First-principles data

Crystal; Space group; Case; experiment; Method; Remark; Atomic volume [Å³ per atom]
Al3In5P4Sb4; R3m, No. 160; -; -; r2SCAN; -; 28.1
Pd2LaCaAs2; P-3m1, No. 164; +3.6% [11-20] uniaxial strain; -; vdW-DF-cx; -; 21.7
tungsten disilicide; Fmmm, No. 69; -; WSi2 (I4/mmm): volume 13.48 Å³/atom (diffraction); r2SCAN+SOC; -; 13.4
LuAcNa2S4; P2/m, No. 10; -; -; HSE06; -; 24.7
Sc2AsSe; R-3m, No. 166; -; -; PBEsol; -; 19.8
ZrSrP2O8; C2/m, No. 12; -; -; PBEsol; -; 13.9
Ba3SiO; Imma; -; -; PBEsol; -; 29.5
Cs2KLaI6; Fm-3m; -; -; r2SCAN+D3(BJ); -; 52.9
Sc4CaSrO8; F-43m, No. 216; -; -; r2SCAN; -; 13.7
Cu2LaAsP; I4mm, No. 107; -; -; MS1; -; 17.6
RhSrRbF6; P312, No. 149; -; -; HISS; -; 17.3
AgCu3Cs4; Pmm2, No. 25; biaxial ε∥ = +1%, (001) plane; -; r2SCAN; -; 40.2
A15 AuTa3; -; -; volume 17.78 Å³/atom (diffraction); r2SCAN+SOC; -; 17.6
TiCdAg2Te4; I-42m, No. 121; -; -; PET-OMat-S (machine-learned potential); -; 33.2
Au2As; Fm-3m, No. 225; -; -; HSE06; -; 20.2
YSO; Cmce; -; -; ωB97X; -; 16.9
Pt6NbTa2Mg3; Cmmm, No. 65; -; -; HSEsol; -; 15.4
ZrTiNi2Ge2; R3m; -; -; HISS; -; 15.5
CoIrRuNb; Pmmm, No. 47; biaxial ε∥ = -0.8%, (001) plane; -; PBEsol; -; 13.4
francium astatide; Pm-3m, No. 221; -; -; r2SCANh; -; 54.6
AlCu2Ti; Fm-3m, No. 225; -3% [110] uniaxial strain; unstrained AlCu2Ti (Fm-3m): volume 13.66 Å³/atom (diffraction); PET-OMat-S (machine-learned potential); -; 13.5
AuNb2C; R3m, No. 160; -; -; HSE06; -; 14.8
ScCsO2; P4/nmm, No. 129; -; -; r2SCAN; -; 19.4
BeCd4S4Se; R3m, No. 160; -; -; PBEsol; -; 23.2
Zr3O2S; P63/mmc; -; -; MACE-MPA-0 (machine-learned potential); -; 14.7
GaNbO4; P2/c; -; GaNbO4 (C2): volume 12.59 Å³/atom (diffraction); PET-OMAD-S (machine-learned potential); -; 10.6
Pb2Hg2AsP2Sb; C2, No. 5; -; -; r2SCAN; doubtful: two programs disagree under PBEsol; 30.0
Ga2NiZr6; P-62m, No. 189; -; -; PET-MAD-S 1.6 (machine-learned potential); -; 20.0
SrScCuTe3; Cmcm; -; -; PBEsol; -; 26.7
AuPd4; Immm, No. 71; -; -; PET-OMAD-S (machine-learned potential); -; 15.0
Ti2Mo; I4/mmm; -; -; PBEsol; -; 15.9
Zn6ScMg2; P6/mmm, No. 191; -; -; HSE06; -; 17.4